Y2Pd2CdHgGe4 [C222] by DFT (r2SCAN) -> ρ_calc 8.431 g/cm^3, nearest-neighbor distance averaged over all atoms 2.649 angstrom, a 5.940 angstrom, b lattice parameter 11.14 angstrom, cell length c 5.919 angstrom, average distance from Cd to its 8 nearest neighbors 2.791 angstrom
orthorhombic intermetallic Ba2Sr3Pd [#71] by MS0 -> density of states N(E) averaged over approximately EF ± 0.2 eV 0.913 states/eV per atom
Hf2SnSb3 [P-4m2], +2.25% biaxial strain in the (100) plane, other dimensions held by PET-OMAD-S (machine-learned potential) -> strain energy per atom 14.43 meV/atom, average in-plane stress (tensile positive) 4.214 GPa
monoclinic tin silicide (SnSi7) [#8] by hybrid DFT (HSE06) -> calculated direct band gap 1.088 eV
trigonal calcium indium tin hydride (CaInSnH) [#156] by optB88-vdW -> lowest optical phonon frequency at Γ (imaginary shown as negative) 89.04 1/cm
trigonal Cr2SiMoC4 [#156] by PET-OMat-S (machine-learned potential) -> polycrystalline shear modulus in the Voigt-Reuss-Hill approximation 52.21 GPa, VRH Young's modulus 142.5 GPa, c11 257.8 GPa, c12 113.4 GPa, c13 127.1 GPa, c33 343.5 GPa
orthorhombic calcium germanide (CaGe) [#63] by OFR2 -> volume per atom 24 Å3/atom
LiNbO3-type MgSiO3, under 1.5 GPa by DFT (PBEsol) -> lowest optical phonon frequency at Γ (imaginary shown as negative) 272.6 1/cm, Tr(κL)/3 at room temperature 21.13 W/m·K, lattice thermal conductivity perpendicular to the c axis at room temperature 21.46 W/m·K, lattice thermal conductivity parallel to c (300 K) 20.48 W/m·K, isotopically pure lattice thermal conductivity κ_pure at room temperature, averaged over x, y and z 21.48 W/m·K; vs lab value: MgSiO3 (enstatite, Pbca) at ambient pressure: thermal conductivity 4.5 W/(m K) (298 K, average of literature measurements, mostly 20-35 C)
tetragonal intermetallic HfAg2 [#129], under 2.5 GPa by hybrid DFT (HSE06) (remark: without LO-TO splitting) -> highest phonon wavenumber at q = 0 (without LO–TO splitting) 171 1/cm
monoclinic magnesium copper indium sulfide (MgCu2In2S5) [#8], ε_biax = +4.5% in the (010) plane by HSE03 -> calculated direct band gap 0.787 eV, strain energy per atom 30.14 meV/atom, average in-plane stress (tensile positive) 4.677 GPa
trigonal Ta2TiSi3C6 [#156] by hybrid DFT (HSE06) -> bulk modulus K 212 GPa
SrCa3Zn6Ga2 [R3m] by hybrid DFT (HSE06) -> density of states N(E) averaged over approximately EF ± 0.4 eV 0.412 states/eV per atom
monoclinic Cu4SnGeS6 [#8], ε_biax = +2% in the (100) plane by DFT (r2SCAN) (remark: without LO-TO splitting) -> highest phonon wavenumber at q = 0 (without LO–TO splitting) 359 1/cm
orthorhombic Mg2GeO4 [#74], uniaxially strained by +2% along [001] by rigid-ion Morse (force field) (remark: without LO-TO splitting) -> highest phonon wavenumber at q = 0 (without LO–TO splitting) 883 1/cm; vs lab value: unstrained Mg2GeO4 (Fd-3m): highest zone-centre phonon 777 cm⁻¹ (powder, Raman)
tetragonal intermetallic TiIr2Ga [#139] by DFT (r2SCAN) -> density of states N(E) averaged over approximately EF ± 0.2 eV 0.238 states/eV per atom, average electron speed at the Fermi level 7.728 10⁵ m/s
Al3Y [Pm-3m], on the lattice of Mg3Y by WC (remark: doubtful) -> average electron speed at the Fermi level 5.442 10⁵ m/s
TiZrSeTe3 [P3m1], on the lattice of TiMoSeTe3 by rVV10 -> density of states N(E) averaged over approximately EF ± 0.2 eV 0.611 states/eV per atom
orthorhombic intermetallic Zr3TaNi2 [#42] by SevenNet-0 (machine-learned potential) -> bulk modulus K 148 GPa
δ-AuSn, uniaxially strained by +1% along [0001] by DFT (r2SCAN) -> lowest optical phonon frequency at Γ (imaginary shown as negative) 49.60 1/cm
YCuMo2O8 [P-1] by hybrid DFT (HSE06) -> calculated direct band gap 2.299 eV, harmonic mean of the directional hole effective masses 2.617 m_e, polycrystalline shear modulus in the Voigt-Reuss-Hill approximation 45.50 GPa, VRH Young's modulus 117.1 GPa, ν (Hill average) 0.287, longitudinal acoustic velocity (polycrystalline average) 5.470 km s⁻¹
trigonal In3Al3P5Sb [#156] by DFT (r2SCAN) -> lowest optical phonon frequency at Γ (imaginary shown as negative) 30.61 1/cm, Tr(κL)/3 at room temperature 14.32 W/m·K, lattice thermal conductivity perpendicular to the c axis at room temperature 18.59 W/m·K, isotopically pure lattice thermal conductivity κ_pure at room temperature, averaged over x, y and z 14.36 W/m·K
orthorhombic AgBTeSe [#24] by OFR2 -> formation enthalpy 0.0 eV/atom
tetragonal intermetallic Nb3IrPd2 [#123] by DFT (PBEsol) -> density of states N(E) averaged over approximately EF ± 0.2 eV 0.764 states/eV per atom, polycrystalline shear modulus in the Voigt-Reuss-Hill approximation 92.07 GPa, VRH Young's modulus 243.9 GPa, c11 409.4 GPa, c12 111.6 GPa, c13 165.8 GPa
cubic potassium fluoride (KF) [#225], ε_biax = +0.8% in the (111) plane by hybrid DFT (HSE06) -> calculated direct band gap 8.026 eV, strain energy per atom 0.265 meV/atom, average in-plane stress (tensile positive) 0.411 GPa; vs lab value: unstrained KF (rock salt, Fm-3m): band gap 10.8 eV (mostly low-temperature values)